DFT results

- Ti6O (P-31m), +1.2% uniaxial strain along [0001]: HSE (remark: without LO-TO splitting) highest Γ-point phonon frequency 503 cm-1
- La-Ag-Cd compound La2AgCd3 (P-6m2, No. 187), lattice parameters set to La2AgIn3 values: GGA-PBEsol density of electronic states g(E) within roughly 0.2 eV on either side of the Fermi level 1.063 states/eV per atom, free-carrier plasma energy averaged over all directions 3.355 eV, free-carrier plasma energy in the ab plane 3.241 eV, bulk resistivity × MFP, directional mean 15.90 10⁻¹⁶ Ω m², ρ0λ within the basal plane 17.47 10⁻¹⁶ Ω m²
- Sr-Ir-Ga compound Sr2IrGa (R3m, No. 160): GAM density of electronic states g(E) within roughly 0.2 eV on either side of the Fermi level 0.660 states/eV per atom
- magnesium copper indium sulfide MgCu2In2S5 (Cm, No. 8): r2SCAN+D4 volume per atom 21 A^3/atom
- ordered PbZn1.5Cd0.5O3 (C2, No. 5): AM05 volume per atom 13 A^3/atom
- PtSe2Cl6 (P-1, No. 2): rVV10 compression modulus 16 GPa
- HP-clinoenstatite MgSiO3, under 8 GPa pressure: GGA-PBEsol volume per atom 10 A^3/atom; vs experiment: MgSiO3 (Pbca) at ambient pressure: volume = 10.39 Å³/atom (diffraction)
- titanium silicide Ti2Si (I4/mcm, No. 140): vdW-DF3-opt1 volume per atom 15 A^3/atom